We ran PBEsol on ScNi2Cd [Fm-3m] and found that its bulk modulus K is 131 GPa. We ran HSE06 on Mg3Pt2Cd2 [R-3m] (on the lattice of Mg3Pt2In2) and found that its bulk modulus K is 84 GPa. When Li$_4$IrO$_4$ [I4/m, No. 87] is calculated with HSE06 (remark: not the ground state), the bulk modulus K is 68 GPa. When Mg2AuCu3 [R-3m] is calculated with EAM (force field) (remark: doubtful: it relaxed to a cell whose proportions differ from the given one's by over 8%), the bulk modulus K is 102 GPa. We ran PET-MAD-S 1.6+D3(BJ) (machine-learned potential) on Al2Se5 [C2/m] and found that its bulk modulus K is 22 GPa. When Fe$_4$Ir$_2$GaGe [P$\bar{4}$m2, No. 115] is calculated with PET-OMat-S (machine-learned potential), the bulk modulus K is 173 GPa. We ran EAM (force field) on Ti3MoCu3 [R3m] and found that its bulk modulus K is 109 GPa. We ran PET-MAD-S 1.6 (machine-learned potential) on SnGe$_5$Se$_5$Te [P3m1, No. 156] and found that its bulk modulus K is 30 GPa. When InCdTiCl$_6$ [P312, No. 149] is calculated with r²SCAN, the bulk modulus K is 19 GPa. When AgScSe$_2$ [P3m1, No. 156] is calculated with PBEsol, the bulk modulus K is 68 GPa. When Ti$_2$Mo$_2$C$_3$N [R$\bar{3}$m, No. 166] is calculated with PBEsol, the bulk modulus K is 318 GPa. We ran PET-OMat-S (machine-learned potential) on TlInSn$_2$Bi$_2$ [P1, No. 1] and found that its bulk modulus K is 38 GPa. When CuPbF6 [P-31c] is calculated with SevenNet-0 (machine-learned potential), the bulk modulus K is 24 GPa. When Fe2AgGa3 [P4/mmm] is calculated with MACE-MPA-0 (machine-learned potential) (remark: doubtful: it relaxed to a cell whose proportions differ from the given one's by over 8%), the bulk modulus K is 104 GPa. When ThSi2-type yttrium disilicide [I4$_1$/amd, No. 141] is calculated with r²SCAN, the bulk modulus K is 92 GPa. When BeRuSi [I4mm, No. 107] is calculated with SevenNet-l3i5+D3(BJ) (machine-learned potential), the bulk modulus K is 248 GPa. When VCu [P4/mmm, No. 123] is calculated with PET-OMat-S (machine-learned potential), the bulk modulus K is 160 GPa. We ran AM05 on face-centered cubic platinum and found that its bulk modulus K is 293 GPa. As measured, Pt (Fm-3m) has a bulk modulus of 277 GPa (equation of state from compression to 100 GPa). When NbW$_2$MoTe$_8$ [P3m1, No. 156] is calculated with r2SCAN+rVV10, the bulk modulus K is 39 GPa. We ran r²SCAN on Cd4SeSTe2 [Aem2] and found that its bulk modulus K is 48 GPa. We ran PBEsol on CdBe$_2$ZnS$_4$ [P3m1, No. 156] and found that its bulk modulus K is 78 GPa. When MnFeIn [Pnma] is calculated with r²SCAN, the bulk modulus K is 99 GPa. We ran r²SCAN on Ag3O2 [R-3m] and found that its bulk modulus K is 45 GPa. We ran r²SCAN on ScNiO$_3$ [R3c, No. 161] and found that its bulk modulus K is 185 GPa.